Crystal	Space group	Case	Functional	Remark	Result	measured
InAl5N3P3	P3m1, trigonal	carbon-for-nitrogen substitution (site 1 of 3), substituted fraction x = 1/12	PBEsol	-	length of lattice vector a 3.515 Å; c-axis lattice parameter 17.42 Å; average distance from the impurity site to the 4 nearest atoms 2.038 Å; relative change in mean atomic volume 0.046 %	-
Cs3GaF6	R-3, rhombohedral	-	r2SCAN+SOC	doubtful: it includes the strain energy of another functional's geometry	E_form -3.0 eV atom⁻¹	-
SrCrMn2F8	Cmmm, orthorhombic	(100) face, 10.5 Å thick film	r2SCAN+rVV10	not the ground state	maximum spin magnetic moment on a single atom 4.422 μB	-
GaAlPSb	Cm, monoclinic	-	PBEsol	-	average volume per atom 24 Å3/atom	-
Bi3AsS3	P21/m	(010) surface, 8.2 Å film	PBEsol	-	surface energy σ 0.3 J m-2	-
GeSiO4	Cm	B substituting for Ge, 16.7% B	PBEsol	-	total magnetic moment per cell 1 μB; maximum spin magnetic moment on a single atom 0.234 μB	-
Zr2AuAg	P4/mmm, tetragonal	(110) face, 8.6 Å thick film	r²SCAN	-	surface energy σ 1.4 J m-2	-
SrIrIn2Ga2	Pmma, orthorhombic	neutral iridium monovacancy, 24 atoms/cell	HSE06	-	density of states within about 0.4 eV of the Fermi energy 0.242 states/eV per atom	-
Ca2SF2	P-3m1, trigonal	-	LDA	doubtful: it includes the strain energy of another functional's geometry	E_form -3.4 eV atom⁻¹	-
Y3Au2Ag3	P-62m	-	PET-OMat-S (machine-learned potential)	-	E_form -0.6 eV atom⁻¹	-
BeSe	P4/nmm, tetragonal	neutral beryllium monovacancy, 64 atoms/cell	M06-SX	-	calculated maximum bandgap in the neighbourhood of the Fermi energy 2.947 eV; maximum spin magnetic moment on a single atom 0.215 μB	undoped BeSe (F-43m): band gap = 4.2 eV
Hf8Al4CN3	P-3m1, trigonal	neutral nitrogen monovacancy (site 1 of 2), 48 atoms/cell	PBEsol	-	density of states within about 0.4 eV of the Fermi energy 0.408 states/eV per atom	-
BaZnO2	Pnma, orthorhombic	nitrogen-for-oxygen substitution (3-fold site), substituted fraction x = 1/16	HSE06	-	calculated E_gap (HOMO-LUMO) 1.943 eV; total magnetic moment per cell 1 μB; maximum spin magnetic moment on a single atom 0.524 μB	-
SnSi6CGe6	P1, triclinic	neutral silicon monovacancy (site 3 of 6), 28-atom supercell, referenced to the pure elements	HSE06	doubtful: it includes the strain energy of another functional's geometry	formation energy E_f 1.7 eV	-
chalcopyrite MgSiP2	-	molybdenum-for-silicon substitution, substituted fraction x = 1/16	PBEsol	doubtful	calculated maximum bandgap in the neighbourhood of the Fermi energy 0.438 eV	undoped MgSiP2 (I-42d): band gap = 2.2 eV
Mo2RuNiSi2	R3m	neutral Si vacancy (10-fold site), 24-atom cell, from the pure elements	PET-OMat-S (machine-learned potential)	-	formation energy E_f 2.8 eV	-
BaAg2Ge2	I4/mmm, tetragonal	(100) face, 9.1 Å thick film	PET-OMat-S (machine-learned potential)	-	surface energy σ 0.6 J m-2	-
Ti2MoCo9	R3m	neutral Co vacancy (site 1 of 3), 36-atom cell, from the pure elements	PBEsol	-	formation energy E_f 2.1 eV	-
Sc6As2SeS3	C2	-	AM05	doubtful: it includes the strain energy of another functional's geometry	mixing enthalpy with respect to Immm Sc3AsSe2 and Immm Sc3AsS2 1.255 meV atom⁻¹	-
double perovskite Ca2FeReO6	-	(010) face, 11.1 Å thick film	LDA	doubtful	magnetic moment per atom 0.3 μ_B/atom	-
Ca4Ag2ZnGa	R-3m	(11-20) surface, 5.1 Å film	WC	doubtful: it includes the strain energy of another functional's geometry	surface energy σ 0.8 J m-2	-
AgZnAlSe3	P1, triclinic	-	HSE06	-	modulus of rigidity (Hill average) 22.36 GPa; polycrystalline Young's modulus (Hill) 59.39 GPa; νH 0.328; polycrystalline P-wave velocity 4.187 km/s; polycrystalline shear wave velocity 2.119 km/s; Debye characteristic temperature from elastic data 244.2 K	-
CdSb2	P-3m1, trigonal	lead-for-antimony substitution, substituted fraction x = 1/18	r2SCAN+rVV10	doubtful: it includes the strain energy of another functional's geometry	energy of substitution -0.1 eV	-
ScZrSnC	P-6m2, hexagonal	neutral tin self-interstitial, 32 atoms/cell	LDA	-	density of states within about 0.4 eV of the Fermi energy 0.357 states/eV per atom	-
Ca2Pt4AgGa3	P-4m2, tetragonal	neutral platinum monovacancy (site 1 of 3), 30-atom supercell, referenced to the pure elements	PBEsol	-	formation energy E_f 1.9 eV	-
V6Cr5Al	Immm, orthorhombic	-	PBEsol	-	bulk modulus B0 222 GPa	-
Ge7SiC4	P3m1	-	r²SCAN	-	density of states within about 0.4 eV of the Fermi energy 0.167 states/eV per atom	-
Sc2NiZn3	R-3m	neutral Sc-on-Zn antisite, 24-atom cell	TM	-	density of states within about 0.4 eV of the Fermi energy 0.809 states/eV per atom	-
Sc3Zr3FeBi2	P-62m, hexagonal	tungsten-for-zirconium substitution, 16.7% W-doped	PBEsol	-	density of states within about 0.4 eV of the Fermi energy 1.044 states/eV per atom	-
HfNiAl	P-62m, hexagonal	neutral nickel monovacancy (6-fold site), 27-atom supercell, referenced to the pure elements	PBEsol	-	formation energy E_f 1.7 eV	-
double perovskite Sr2YSbO6	-	-	MACE-MPA-0 (machine-learned potential)	-	average volume per atom 14 Å3/atom	-
Ta2NbVO10	Pm, monoclinic	-	PBEsol	-	electron effective mass m* 1.06 m0	-